Computed values

HISS+SOC predicts that the (010) surface plane of rubidium thallium oxide (RbTlO) (C2/m, no. 12) (t_film = 11.0 Å) has a calculated energy band gap of 2.17 eV.
In experiments on FeCo2Ga (Fm-3m), the band gap is 0 eV (metallic, no gap). HSE06 hybrid DFT gives L21 FeCo₂Ga a calculated energy band gap of 0.00 eV.
HSE06+D3(BJ) predicts that an atomically thin sheet of VSe₂H (R3m, no. 160) (number of layers: 1) has a calculated energy band gap of 2.31 eV.
HSE12 predicts that intermetallic TaNbCo (110) (Fmmm, no. 69) (t_film = 8.5 Å) has a calculated energy band gap of 0.00 eV.
DFT-LDA predicts that intermetallic MgZr₆Bi₂ (101̄0) (P6̄2m, no. 189) (t_film = 20.2 Å) has a calculated energy band gap of 0.00 eV.
HSE06+D3(BJ) predicts that a sheet of NiSe (R-3m) (3 layers) has a calculated energy band gap of 0.00 eV.
vdW-DF predicts that an atomically thin sheet of VPt₃S₄Se₄ (Pm, no. 6) (2 monolayers) has a calculated energy band gap of 0.17 eV.
HSE06 hybrid DFT predicts that intermetallic BaAg₄Zn₄ (001) (I4/m, no. 87) (t_film = 9.1 Å) has a calculated energy band gap of 0.00 eV.
HSE06+D3 predicts that SbH₄I (P4/nmm, no. 129) has a calculated energy band gap of 4.07 eV.
HSE06 hybrid DFT gives the (11-20) surface of Ru5Ni3 (P-6m2) (5.3 Å film) a calculated energy band gap of 0.00 eV.
HSE06 hybrid DFT predicts that the (112̄0) surface plane of cesium rhenium chloride (CsReCl₆) (R3̄, no. 148) (t_film = 4.7 Å) has a calculated energy band gap of 1.31 eV.
HSE06 hybrid DFT gives ordered InP₀.₅Sb₀.₅ (010) (P2₁/m, no. 11) (t_film = 5.5 Å) a calculated energy band gap of 0.00 eV.
PBEsol0 gives ordered Mg₀.₅Zn₀.₂₅Cd₀.₂₅S₀.₂₅Se₀.₇₅ (Cm, no. 8) a calculated energy band gap of 3.11 eV.
DFT (PBEsol) gives ordered Y₂NiAl₀.₇₅Ga₀.₂₅ (I4/mmm, no. 139) a calculated energy band gap of 0.00 eV.
HSE06 hybrid DFT predicts that the (001) surface of Cs2IrOCl5 (Cmcm) (4.3 Å film) has a calculated energy band gap of 2.64 eV.
HSE03 gives a film with its surfaces parallel to the (010) planes of titanium vanadium oxide (TiVO₄) (t_film ≈ 8 Å, surface ∥ parent {100}_tet) a calculated energy band gap of 1.11 eV.
As measured, MgSnN2 (alloy, Fm-3m) has a band gap of 2.3 eV. MS2 predicts that magnesium tin nitride (Pna2₁, no. 33) has a calculated energy band gap of 1.35 eV.
r2SCAN meta-GGA predicts that W2Mo2Ru10AgIr (Imm2) has a calculated energy band gap of 0.00 eV.
HSE06 hybrid DFT gives Ag₂HgGeS₃Se (Cm, no. 8) a calculated energy band gap of 1.06 eV.
Experiment gives bulk Pd1.5Te2 (alloy) a band gap of 0 eV (a metal, no gap). DFT (PBEsol) gives the (101̄1) surface plane of palladium telluride (Pd₃Te₄) (R3̄m, no. 166) (t_film = 10.5 Å) a calculated energy band gap of 0.00 eV.
mBEEF gives intermetallic ZrMnPt₂ (I4/mmm, no. 139) a calculated energy band gap of 0.00 eV.
HSE06 hybrid DFT predicts that the (001) surface plane of strontium aluminum oxide (Sr₂AlO₄) (I4/mmm, no. 139) (t_film = 12.4 Å) has a calculated energy band gap of 0.00 eV.
PBEsol+DMFT gives intermetallic Zr₂FePd (P4/mmm, no. 123) a calculated energy band gap of 0.00 eV.
HISS gives intermetallic VMo₂ (010) (P2₁/m, no. 11) (t_film = 10.9 Å) a calculated energy band gap of 0.00 eV.
HISS gives the (001) surface of Ba4In2O (I41/amd) (7.6 Å film) a calculated energy band gap of 0.00 eV.
HLE17 predicts that intermetallic HfCu₂ (101̄1) (P6/mmm, no. 191) (t_film = 11.2 Å) has a calculated energy band gap of 0.00 eV.
r2SCAN meta-GGA gives ordered In₀.₇₅Ga₀.₂₅P₀.₂₅Sb₀.₇₅ (112̄0) (R3m, no. 160) (t_film = 6.6 Å) a calculated energy band gap of 0.54 eV.
WC gives intermetallic HfTaNb (100) (I4mm, no. 107) (t_film = 8.4 Å) a calculated energy band gap of 0.00 eV.
HSE06 hybrid DFT gives the (001) surface of ZrCoSi (Pnma) (7.0 Å film) a calculated energy band gap of 0.00 eV.
When In2O3 (Ia-3) is measured, the optical gap is 3.7 eV (roughly, the onset of strong absorption, above a weak onset, at an unstated temperature). HSE06 hybrid DFT gives In2O3 (C2/m) a calculated energy band gap of 2.02 eV.
v2-sregTM gives MgAg₂TeSe₄ (110) (Imma, no. 74) (t_film = 5.6 Å) a calculated energy band gap of 0.55 eV.
optB88-vdW gives the (110) surface plane of niobium ruthenium silicide (NbRu₅Si₄) (P4/mmm, no. 123) (t_film = 6.2 Å) a calculated energy band gap of 0.00 eV.